Simulation summary

PBEsol run on LiAlS₂ (R3m, rhombohedral) (remark: without LO-TO splitting) finished: highest zone-center phonon frequency = 497 cm-1
SCAN run on K₂AgRhCl₆ (Fm-3m, cubic) (remark: doubtful: it includes the strain energy of another functional's geometry) finished: formation energy = -1.4 eV/atom
PET-MAD-S 1.6 (machine-learned potential) run on Sr2CaIn2As4 (C2/m) finished: formation energy = -1.0 eV/atom
rev-vdW-DF2 run on ordered Ta₀.₅Nb₀.₅W₃ (P4/mmm, tetragonal) finished: volume = 16 Å³/atom
MACE-MPA-0 (machine-learned potential) run on TlAlO₂ (Ima2, orthorhombic) finished: formation energy = -2.2 eV/atom
OFR2 run on Ca₂PdCuP₂ (P-6m2, hexagonal), +2% biaxial strain in the (0001) plane finished: density of states within about 0.2 eV of the Fermi level = 0.309 states/eV per atom, energy relative to the unstrained cell = 10.55 meV/atom, mean in-plane stress, positive in tension = 4.545 GPa
HSE06 run on CdGeBi₂ (I-42d, tetragonal) (remark: doubtful: it includes the strain energy of another functional's geometry) finished: formation energy = 0.1 eV/atom
PET-OMAD-S (machine-learned potential) run on Ir₇In (Fm-3m, cubic) finished: bulk modulus = 291 GPa
PBEsol run on Cu2ZnSnSe4 (I-42m), +6.75% shear strain between [110] and [001] finished: energy relative to the unstrained cell = 11.32 meV/atom, shear stress = 2.362 GPa
r²SCAN run on ZrPdAuIn (F-43m, cubic), +2% biaxial strain in the (111) plane finished: lattice constant a = 6.733 Å, density = 11.10 g/cm³, mean distance to the nearest neighbour = 2.837 Å, shortest distance from Zr to its first shell of neighbours = 2.839 Å, longest distance from Zr to its first shell of neighbours = 2.940 Å, strain normal to the (111) plane = -1.573 %
LDA run on Ti2SnS3Se3 (P3m1), -1.5% uniaxial strain along [1-100] finished: density of states within about 0.2 eV of the Fermi level = 0.192 states/eV per atom
LDA run on FrMnBi (P4/nmm, tetragonal) finished: net magnetic moment = 0.0 μB/atom
MACE-MPA-0 (machine-learned potential) run on Nb₃Ru₅Ir₄ (Pmmm, orthorhombic) finished: formation energy = -0.4 eV/atom
r²SCAN run on Cr2Ni3 (I4/mmm) finished: volume = 11 Å³/atom
HSE06 run on fergusonite LaNbO₄ (C2/c, monoclinic), +1.5% shear strain between [100] and [010] finished: calculated smallest direct gap = 5.518 eV, hole mass (harmonic mean over directions) = 1.712 m_e, energy relative to the unstrained cell = 0.283 meV/atom, shear stress = 0.397 GPa; vs lab value: LaNbO4 (C2/c): optical gap 4.35 eV (from a fit that allows for excitons, at an unstated temperature, by diffuse reflectance, on a powder)
r²SCAN run on Cu₂ZnSiS₄ (Pmn2₁, orthorhombic), +3% uniaxial strain along [010] finished: lattice constant a = 7.223 Å, lattice constant b = 6.602 Å, lattice constant c = 6.080 Å, density = 3.995 g/cm³, mean distance to the nearest neighbour = 2.206 Å, shortest distance from Si to its first shell of neighbours = 2.145 Å; vs lab value: Cu2ZnSiS4 (Pmn21): a = 7.437, b = 6.4, c = 6.139 Å (296 K, diffraction, on the paper's own axes); unstrained Cu2ZnSiS4 (orthorhombic wurtz-stannite, Pmn21): density 3.94 g/cm³ (observed)